First-principles data

Formula	Symmetry	System	Functional	Remark	Result	experiment
Mo2Al3	I4/mmm	-1.2% biaxial strain in the (001) plane	DFT-r2SCAN	-	density of states within about 0.2 eV of the Fermi level 0.492 states/eV per atom; energy relative to the unstrained cell 3.025 meV/atom; mean in-plane stress, positive in tension -2.956 GPa	-
CdO	Fm-3m	-4.5% uniaxial strain along [001]	DFT-HSE06	doubtful	calculated band gap 0.75 eV	CdO (Fm-3m): optical gap = 2.29 eV (polycrystal, direct, Burstein-shifted, electron concentration 0.9 to 1.6e20 cm-3, photocurrent quantum yield spectra)
CuAlF4	P-43m, No. 215	under 4 GPa pressure	GW (G0W0 from LDA)	-	calculated band gap 4.09 eV	-
Mg4ZnSeTe4	Cm, No. 8	(001)-plane biaxial strain: +2.25%, cell clamped out of plane	PBEsol+D4	-	electron effective mass 0.15 electron masses	-
ZrTi3Co2Ge2	Pm, No. 6	-	DFT-PBEsol	-	formation energy -0.58 eV per atom	-
Sc2Ti2BiSb	Cmcm	-	SG4	-	volume 20.9 Å³ per atom	-
Pt2ZnPb2	P-3m1, No. 164	-	DFT (LDA)	-	bulk modulus 83 GPa	-
PoBiBr	P3m1, No. 156	-	r²SCAN+D3(BJ)	-	volume 35.8 Å³ per atom	-
CaFe2O4-type NaTi2O4	-	-	LAK	-	magnetic moment 0.14 μB per atom	-
In2Ga3As2P3	Imm2, No. 44	-	DFT-r2SCAN	-	electron effective mass 0.08 electron masses	-
Na2BaSrB2O6	Cm, No. 8	biaxially strained by -2% in the (100) plane	DFT-HSE06	-	volume 12.6 Å³ per atom	-
LuHI2	P6_3/mmc, No. 194	-	r²SCAN+rVV10	-	calculated smallest direct gap 3.539 eV	-
CAuClSe	Cmcm, No. 63	(010)-plane biaxial strain: -1.5%, cell clamped out of plane	DFT (LDA)	-	calculated band gap 1.80 eV	-
Sr2AuAsO6	C2/m, No. 12	biaxially strained by +0.75% in the (010) plane	DFT-HSE06	-	electron effective mass 2.65 electron masses	-
AlSiTe3	C2/m, No. 12	at the lattice parameters of InSiTe3	GW (G0W0 from r²SCAN)	-	calculated smallest direct gap 2.026 eV	-
Hf2Ru	I4/mmm, No. 139	-	DFT-r2SCAN	-	density 13.81 g/cm³; mean distance to the nearest neighbour 2.793 Å; lattice constant a 3.243 Å; lattice constant c 10.47 Å; mean distance from the Hf site to its 14 nearest neighbours 3.091 Å	-
TlHgF3	Pm-3m, No. 221	-	DFT-PBEsol	-	extinction coefficient at 193 nm 0.699; long-wavelength refractive index (mean over directions) 1.950; birefringence (extraordinary less ordinary index) 0.000	-
WRhCoCu	F-43m	on the lattice of NbRhCoCu	r²SCAN-L	-	density of states within about 0.2 eV of the Fermi level 0.627 states/eV per atom; mean Fermi velocity 2.333 10⁵ m/s; spin polarisation near the Fermi level 76.89 %; largest spin moment on one atom 1.109 μB	-
SbIn3O6	P2_1/m, No. 11	-	SevenNet-l3i5+D3(BJ) (machine-learned potential)	-	volume 13.1 Å³ per atom	-
Cu8Ge	I4/mmm, No. 139	under 20 GPa pressure	DFT-r2SCAN	-	calculated band gap 0.00 eV	-
Zr2N2O	I4/mmm, No. 139	biaxially strained by +2% in the (100) plane	GW (G0W0 from HSE06)	-	calculated band gap 3.29 eV	-
In2Al6As6BiSb	Cm	+3% shear strain between [100] and [010]	DFT-HSE06	-	calculated smallest direct gap 0.734 eV; energy relative to the unstrained cell 2.167 meV/atom; shear stress 0.888 GPa	-
MgCdZnSe3	P6_3mc, No. 186	-	GLLB-SC	-	electron effective mass 0.14 electron masses	-
Ca4RuO6	R-3c, No. 167	-	DFT-HSE06	-	calculated band gap 1.49 eV	-
MgScSi6	P4/mmm	on the lattice of MgScGa6	PET-OMat-S (machine-learned potential)	-	elastic constant C44 5.78 GPa; Poisson's ratio (Hill average) 0.430; longitudinal speed of sound in a polycrystal 4.427 km/s; transverse speed of sound in a polycrystal 1.550 km/s; elastic Debye temperature 199.4 K	-
Ge5Se7	C2/m	-	DFT-r2SCAN	-	volume 24.3 Å³ per atom	-
GdHgGa	P6_3/mmc, No. 194	[1-100] axis strained uniaxially by -1%	DFT-PBEsol	-	lattice constant a 4.579 Å; lattice constant c 7.173 Å; density 10.84 g/cm³; mean distance to the nearest neighbour 2.822 Å; shortest distance from Ga to its first shell of neighbours 2.641 Å; longest distance from Ga to its first shell of neighbours 2.657 Å	-
Sc3Ir2Mg3	P-62m, No. 189	-	DFT-PBEsol	without LO-TO splitting	highest zone-center phonon 290 cm⁻¹	-
RbLiH2Br2Cl2	C2	-	DFT-HSE06	-	lattice constant a 10.53 Å; lattice constant b 8.282 Å; lattice constant c 5.910 Å; density 2.506 g/cm³; mean distance to the nearest neighbour 1.932 Å; β of the conventional cell 123.3 °	-
K2O	R-3m	-	rev-vdW-DF2	-	volume 24.5 Å³ per atom	K2O (Fm-3m): volume = 22.22 Å³/atom (diffraction)
SrMgCr2O8	I-4m2, No. 119	-	PET-OMAD-S (machine-learned potential)	-	volume 13.3 Å³ per atom	-
Cu2ZnGeTe4	Ama2, No. 40	-	PBE0	doubtful: it includes the strain energy of another functional's geometry	energy relative to the I-42m order 3.837 meV/atom	-